Task: estimate the DFT (PBEsol) result for CdMg$_4$O$_6$Zn (Cm, No. 8).
Answer: energy of mixing from Mg5ZnO6 and ZnCd5O6 in the P31m structure 1.638 meV/atom

Task: estimate the LAK result for the (100) surface of HInO2 (Pmn21) (10.0 Å film).
Answer: theoretical band gap 2.23 eV
In experiments on HInO2 (Pmn21), the optical gap is 3.7 eV (at an unstated temperature, by diffuse reflectance, on a powder).

Q: What does DFT (PBE) give for WGeSi (I4mm)?
A: The density of states within about 0.2 eV of the Fermi level is 0.147 states/eV per atom and the mean Fermi velocity is 5.059 10⁵ m/s.

Q: What does GFN1-xTB (tight binding) give for C$_8$TaTi$_6$W (P2/m, No. 10)?
A: The volume is 9.5 Å³/atom.

Q: What does DFT (PBE) give for P substituting for C in 2H-SiC (P63mc) (1 in 18) (remark: doubtful: it includes the strain energy of another functional's geometry)?
A: The substitution energy is 3.06 eV.

Task: estimate the PBE+U result for GeHfO$_8$SiTi (I$\bar{4}$m2, No. 119).
Answer: theoretical band gap 2.92 eV

Task: estimate the r2SCAN meta-GGA result for HfO$_8$TiZr$_2$ (Amm2, No. 38).
Answer: highest zone-centre vibration of the computed cell 727.3 cm⁻¹

Q: What does r2SCAN meta-GGA give for Bi substituting for Zn (site 5 of 7) in Zn7S4Se2Te (R3m) (1 in 21)?
A: The lattice constant a is 3.965 Å, the lattice constant c is 68.51 Å, the mean distance from the doped site to its 4 nearest neighbours is 2.871 Å and the change in volume per atom is 2.388 %.